DFT results

NbGeO4 (Cmmm) (+1% biaxial strain in the (001) plane) was studied in PBEsol+DMFT, where its calculated Eg equals 0.00 eV.
Within PBEsol+D3(BJ), Ag₂MgSiS₂Se₂ (C2, No. 5) is found to have a calculated Eg of 0.99 eV.
TiSn₃S₇Se (R3m, No. 160) (-1% uniaxial deformation along [0001]) was studied in B1WC, where its calculated Eg equals 1.30 eV.
Within MVS, niobium diselenide (P6₃/mmc, No. 194) (+3% uniaxial deformation along [11̄00]) is found to have a calculated Eg of 0.00 eV. In the lab, unstrained NbSe2 (trigonal prismatic polymorph) shows a band gap of 0 eV (a metal, no gap).
Within AM05, ordered InAs₀.₂Sb₀.₈ (R3m, No. 160) is found to have a calculated Eg of 0.00 eV.
Within r2SCAN0, Sr₅PbS₆ (P3̄1m, No. 162) is found to have a calculated Eg of 4.11 eV.
ScInPbCl₆ (P312, No. 149) (+1.5% strain along the [0001] axis, no transverse cell relaxation) was studied in LAK, where its calculated Eg equals 3.63 eV.
Within hybrid DFT (HSE06), Ge₃Bi₂Te₆ (R3m, No. 160) (at 4 GPa) is found to have a calculated Eg of 0.00 eV. Experiment gives Ge3Bi2Te6 (R-3m) at ambient pressure a band gap of 0.24 eV (0 K, intrinsic conductivity against temperature).